Calculated properties

Crystal  Symmetry  Case  Theory  Remark  Result  measured
BiB2O4F  P3_2, no. 145  -  r²SCAN  -  √⟨u²⟩ per Cartesian component for Bi at 0 K 0.030 angstrom; √⟨u²⟩ per Cartesian component for B at 0 K 0.050 angstrom; √⟨u²⟩ per Cartesian component for O at 0 K 0.054 angstrom; √⟨u²⟩ per Cartesian component for F at 0 K 0.066 angstrom  -
Bi2Se2S  R-3m, no. 166  hole transport  HSE06+SOC  -  maximum power factor divided by relaxation time at 300 K with a Seebeck coefficient magnitude of at least 100 μV/K 1.9 ×10¹⁰ W/(m K² s)  -
MnLa6Ge2S14  P3, no. 143  -  r²SCAN  -  net magnetization 0.00 μ_B/atom  -
Zn2CdS3  Cc, no. 9  -  r²SCAN  -  C11 118 GPa; C12 54.4 GPa; C13 44.6 GPa; C22 119 GPa; C23 45.4 GPa; C33 122 GPa  -
Ti2PdS6  P-1, no. 2  600 K  r2SCAN+rVV10  -  force from third-order IFCs as % of that from second-order IFCs at classical thermal displacements 24; four-phonon share of heat-carrying phonon scattering in per cent 13; percentage of lattice thermal conductivity from wave-like tunnelling 7  -
CdSbP  C2, no. 5  hole transport  HSE06+SOC  -  thermoelectric power (TEP) at 900 K with doping of 1e+18 per cubic centimetre 347 uV/K; thermoelectric power (TEP) at 900 K with doping of 1e+19 per cubic centimetre 413 uV/K; thermoelectric power (TEP) at 900 K with doping of 1e+20 per cubic centimetre 231 uV/K; thermoelectric power (TEP) at 900 K with doping of 1e+21 per cubic centimetre 87 uV/K  -
cubic ZrPbO3  Pm-3m, no. 221  n-type carriers  HSE06+SOC  -  (PF/τ)_max (300 K) 7.3 ×10¹⁰ W/(m K² s); (PF/τ)_max (600 K) 20 ×10¹⁰ W/(m K² s); (PF/τ)_max (900 K) 35 ×10¹⁰ W/(m K² s)  -
RuBiTe  P2_1/c, no. 14  300 K  r²SCAN  -  lattice thermal conductivity (κ_l) along [100] 11 W/m·K; lattice contribution to the b-axis thermal conductivity 11 W/m·K; lattice thermal conductivity κ_l in the c direction 11 W/m·K  -
chalcopyrite MgSiN2  I-42d  -  r²SCAN  -  static ε_r 8.5  MgSiN2 (Pna21): static permittivity = 10 (powder)
Sr4BiNTe  I4mm  electrons  HSE06+SOC  -  (PF/τ)_max (300 K) 2.7 ×10¹⁰ W/(m K² s); (PF/τ)_max (600 K) 9.1 ×10¹⁰ W/(m K² s); (PF/τ)_max (900 K) 18 ×10¹⁰ W/(m K² s)  -
AgPS3  C2/m  Ag 3d core level, reference: silver, in space group 225  r²SCAN  -  core-level binding energy referenced to the VBM 367.32 eV; BE shift -0.98 eV; initial-state core-level shift -2.06 eV; BE shift due to core-hole screening 1.09 eV  -
CdHg2Se2S  Cmc2_1, no. 36  n-type carriers  r2SCAN+SOC  The undoped crystal's own electrons and holes change the coefficient by 10 μV/K or more up to 10¹⁸ per cm³ at 600 K and up to 10¹⁹ at 900 K, and the second set's often at heavier doping and lower temperature too. Those values hang on the gap, and on giving electrons and holes the same relaxation time. r2SCAN usually makes a gap too narrow. HSE06 gives these bands a gap of 0.54 eV  (PF/τ)_max (300 K) 0.51 ×10¹⁰ W/(m K² s); (PF/τ)_max (600 K) 1.9 ×10¹⁰ W/(m K² s); (PF/τ)_max (900 K) 3.9 ×10¹⁰ W/(m K² s)  -